Cr2Tl (space group I4/mmm), +1.5% biaxial strain in the (001) plane by DFT (PBEsol) => computed energy gap 0.00 eV
GaAlAs2 (space group P3m1), biaxial ε_∥ = +2.4%, (0001) plane by GW (G0W0@PBEsol) => computed energy gap 1.26 eV
2H ε-gallium selenide by r²SCAN+D3(BJ) => computed energy gap 1.46 eV; vs experiment: band gap 2.1 eV (layered bulk, photoluminescence)
InGaPAs (space group P-4m2) by LAK => computed energy gap 1.02 eV
TaSi (space group P6_3/mmc) by DFT (PBEsol) => computed energy gap 0.00 eV
Hf2Au (space group I4/mmm), -1.5% axial strain in the [100] direction by revTPSS => computed energy gap 0.00 eV
Au2In3Sn (space group R3m), +1% axial strain in the [1-100] direction by PBE+D3(BJ) => computed energy gap 0.00 eV
zincblende zinc sulphide (space group F-43m) by HSE06 hybrid DFT => computed energy gap 3.48 eV; vs experiment: band gap 3.7 eV (zinc blende)
CrVO4-type titanium orthosilicate by PBE+U => computed energy gap 1.98 eV
h-tungsten(VI) oxide (space group P6/mmm) by HSE06@PBE => computed energy gap 2.19 eV; vs experiment: WO3 (hexagonal, P6/mmm): optical gap 3.17 eV (nanostructure, hydrothermal nanosheet film grown with 20% ethanol, UV-Vis Tauc plot)
Mg3ZnSe4 (space group R-3m) by DFT (PBE) => computed energy gap 1.00 eV
CuAl2 (space group I4/mmm), on the lattice of RuAl2 by DFT (PBEsol) => computed energy gap 0.00 eV; vs experiment: unstrained CuAl2 (CuAl2 type, I4/mcm): band gap 0 eV (a metal, no gap)
InGaSe2, freestanding sheet by PBE0@PBE => computed energy gap 2.91 eV
cubic PTO by HSE06 hybrid DFT => computed energy gap 2.69 eV
CdHgBr2I2 (space group P-4m2) by GW (G0W0@PBE) => computed energy gap 2.38 eV
arsenic sulfoiodide (AsSI) (space group Pnma), biaxial ε_∥ = -2%, (001) plane by GLLB-SC => computed energy gap 2.18 eV
Ruddlesden-Popper Sr2ZrO4 (space group I4/mmm) by HSE06@PBE => computed energy gap 5.13 eV
HfZrS4 (space group P-3m1) by LDA (VWN) => computed energy gap 0.58 eV
ScY2N3 (space group P-3m1) by MS2 => computed energy gap 0.27 eV
CdSnO2 (space group P4mm) by PBE+D3(BJ) (remark: doubtful) => computed energy gap 0.58 eV
SnBiSbTe4, freestanding sheet, +3% in-plane uniaxial strain perpendicular to the shortest lattice vector by DFT (PBEsol) => computed energy gap 0.50 eV
Ta2NbN3 (space group P-6), biaxial ε_∥ = +2%, (10-10) plane by revTPSS => computed energy gap 0.00 eV
AlGaMgS4 (space group R3m) by DFT (PBE) (remark: doubtful: the gap is so narrow that the bands may be crossed or inverted) => computed energy gap 0.07 eV
inverse perovskite Ti3AlN, at p = 3 GPa by PBE0 => computed energy gap 0.00 eV